DFT results

SnTiO3 (space group P2_1/m) was studied in rVV10, where its calculated band gap equals 2.27 eV. In the lab, SnTiO3 (R-3) shows a band gap of 1.82 eV (powder, diffuse reflectance). P2Se (space group P2_1/m) ((001) biaxial strain, ε = +1.5%) was studied in r2SCAN+D3(BJ), where its calculated band gap equals 0.28 eV. BaCaSr4In2O2 (space group I4/mmm) (shear strain of +1.12% between the [001] and [100] directions) was studied in optB88-vdW, where its calculated band gap equals 0.00 eV. CuAg (space group P4/nmm) was studied in HSE06, where its calculated band gap equals 0.00 eV. Within HSE06, InGa4Sb5 (space group R3m) (at 1.5 GPa) is found to have a calculated band gap of 0.58 eV. Within BEEF-vdW, hexagonal lithium peroxide (space group P6_3/mmc) ((11-20) biaxial strain, ε = -1%) is found to have a calculated band gap of 2.17 eV. As measured, unstrained LiO (P63/mmc) has an optical gap of 3.0 eV (powder, 295 K, UV/Vis diffuse reflectance). In4Sb3P (space group Cm) was studied in LDA, where its calculated band gap equals 0.00 eV. Within r²SCAN, Ta3Co4Rh (space group Cmmm) is found to have a calculated band gap of 0.00 eV. Within LDA (VWN), Mg4SSe3 (space group Pm-3m) is found to have a calculated band gap of 1.78 eV. Within HSE06, Ba2CaS3 (space group P-3m1) is found to have a calculated band gap of 3.08 eV. Within HSE06, gallium nitride (space group Cmc2_1) is found to have a calculated band gap of 3.19 eV. In the lab, GaN (P63mc) shows a band gap of 3.4 eV (bulk). W3Rh (space group Immm) (fixed W3Ag cell) was studied in LDA, where its calculated band gap equals 0.00 eV. Within SCAN0, InGa3N4 (space group P-4m2) (uniaxial strain ∥ [100]: +1.5%) is found to have a calculated band gap of 2.86 eV. As measured, In0.25Ga0.75N (alloy, wurtzite, P63mc) has a band gap of 2.71 eV (film, spectroscopic ellipsometry). NaLi2AgHfS4 (space group P-42m) was studied in PBEsol, where its calculated band gap equals 2.66 eV. Within r2SCAN+SOC, Ba3InN3 (space group P6_3/m) is found to have a calculated band gap of 0.54 eV. Within r2SCAN+SOC, Y4CS2 (space group Cmmm) is found to have a calculated band gap of 0.00 eV.